First-principles data

Q: What does HSE06 give for AlTaO<sub>4</sub> (aluminum tantalate) [Cmmm, orthorhombic]?
A: The calculated VBM–CBM gap is 3.4 eV.

Task: estimate the rev-vdW-DF2 result for PtS<sub>2</sub>Cl<sub>2</sub> [C2/m, monoclinic].
Answer: calculated VBM–CBM gap 0.9 eV

Task: estimate the LDA result for V<sub>2</sub>PdN [P6<sub>3</sub>/mmc, hexagonal].
Answer: calculated VBM–CBM gap 0.0 eV

Task: estimate the HSE06 result for SrCuNiP<sub>2</sub> [I-4m2, tetragonal].
Answer: calculated VBM–CBM gap 0.0 eV

Task: estimate the r2SCAN+SOC result for ScTaP<sub>2</sub> [I4<sub>1</sub>/amd, tetragonal].
Answer: calculated VBM–CBM gap 0.0 eV

Task: estimate the HSEsol result for TiVTa<sub>2</sub>C<sub>4</sub> [P2/m, monoclinic].
Answer: calculated VBM–CBM gap 0.0 eV

Q: What does HSE06+D3 give for Bi<sub>2</sub>OS<sub>2</sub> [P4/nmm, tetragonal] (-1.5% biaxial strain in the (110) plane)?
A: The calculated VBM–CBM gap is 1.2 eV.
Experiment gives Bi2OS2 (P4/nmm) an optical gap of 0.99 eV (from a Tauc plot that assumes a direct transition, at an unstated temperature, by diffuse reflectance, on a powder).

Task: estimate the PBEsol+U+SOC result for rutile NbO2 [P42/mnm].
Answer: calculated VBM–CBM gap 0.0 eV
Experimentally, NbO2 (I41/a) has a band gap of 0.88 eV.

Task: estimate the r2SCAN+SOC result for IrRh<sub>3</sub> [Cmmm, orthorhombic].
Answer: calculated VBM–CBM gap 0.0 eV

Task: estimate the PBEsol result for Sr4Mg2BiAsSb2 [Pm].
Answer: calculated VBM–CBM gap 0.6 eV

Task: estimate the MS2 result for HfSiCSn [R3m, rhombohedral].
Answer: calculated VBM–CBM gap 0.0 eV

Q: What does HSE06 give for Ti3CoPt2Ge3 [R32]?
A: The calculated VBM–CBM gap is 0.0 eV.

Task: estimate the SCAN result for Ca<sub>2</sub>ZnNSb [P4/mmm, tetragonal].
Answer: calculated VBM–CBM gap 0.0 eV

Q: What does QSGW give for In<sub>2</sub>Ga<sub>2</sub>P<sub>3</sub>As [Fmm2, orthorhombic]?
A: The calculated VBM–CBM gap is 1.7 eV.

Q: What does GW (G0W0 from r2SCAN) give for Mn<sub>2</sub>GeTe<sub>4</sub> [I-42m, tetragonal]?
A: The calculated VBM–CBM gap is 0.8 eV.

Q: What does vdW-DF3-opt2 give for Sc<sub>6</sub>NiRu<sub>2</sub>Ir<sub>3</sub> [C2/m, monoclinic]?
A: The calculated VBM–CBM gap is 0.0 eV.

Task: estimate the r2SCAN0 result for RbTlS [P3m1, trigonal].
Answer: calculated VBM–CBM gap 3.0 eV

Task: estimate the HSE06 result for beta-magnesium silicide.
Answer: calculated VBM–CBM gap 0.6 eV
In experiments on it, the band gap is 0.77 eV (cubic).

Task: estimate the HISS result for B1 zinc oxide (-0.5% uniaxial strain along [111]).
Answer: calculated VBM–CBM gap 3.8 eV
Experimentally, unstrained ZnO (phase not stated) has a band gap of 3.2 eV (near room temperature).

Task: estimate the HSE06 result for B<sub>8</sub>As<sub>7</sub>P [P3m1, trigonal].
Answer: calculated VBM–CBM gap 1.7 eV

Task: estimate the BLYP result for Sr<sub>2</sub>TiNbO<sub>6</sub> [I4/m, tetragonal] (+3% uniaxial strain along [110], other dimensions held).
Answer: calculated VBM–CBM gap 0.0 eV

Q: What does HSE06 give for Rb<sub>4</sub>ClBr<sub>3</sub> [Pm-3m, cubic] (+2.4% uniaxial strain along [110])?
A: The calculated VBM–CBM gap is 5.5 eV.

Q: What does PBEsol give for TiSiO4 [Cmmm]?
A: The calculated VBM–CBM gap is 1.1 eV.

Q: What does mBJ give for Cu<sub>2</sub>Al<sub>2</sub>S<sub>3</sub>Te [C2, monoclinic] (+1.5% biaxial strain in the (100) plane)?
A: The calculated VBM–CBM gap is 1.8 eV.

Q: What does PBE0 give for BaTe (barium telluride) [Pm-3m, cubic]?
A: The calculated VBM–CBM gap is 2.1 eV.

Task: estimate the HSE03+SOC result for ZrTiTe<sub>4</sub> [P2/m, monoclinic] (-2% uniaxial strain along [001]).
Answer: calculated VBM–CBM gap 0.0 eV

Q: What does HSE06 give for VTe<sub>2</sub> (vanadium ditelluride) [P-6m2, hexagonal]?
A: The calculated VBM–CBM gap is 0.5 eV.

Q: What does optB86b-vdW give for CoAsO<sub>4</sub> [C2/m, monoclinic] (at 4 GPa)?
A: The calculated VBM–CBM gap is 1.2 eV.

Task: estimate the optPBE-vdW result for Sr<sub>3</sub>Sc<sub>2</sub>O<sub>7</sub> [I4/mmm, tetragonal].
Answer: calculated VBM–CBM gap 0.0 eV

Q: What does QSGW give for Sc<sub>2</sub>O<sub>2</sub>S (scandium oxysulfide) [P-3m1, trigonal]?
A: The calculated VBM–CBM gap is 4.4 eV.

Q: What does HSE12 give for Sc<sub>3</sub>FeO [Pm-3m, cubic]?
A: The calculated VBM–CBM gap is 0.0 eV.

Q: What does LDA give for Ni<sub>3</sub>AuSn<sub>2</sub> [P6/mmm, hexagonal]?
A: The calculated VBM–CBM gap is 0.0 eV.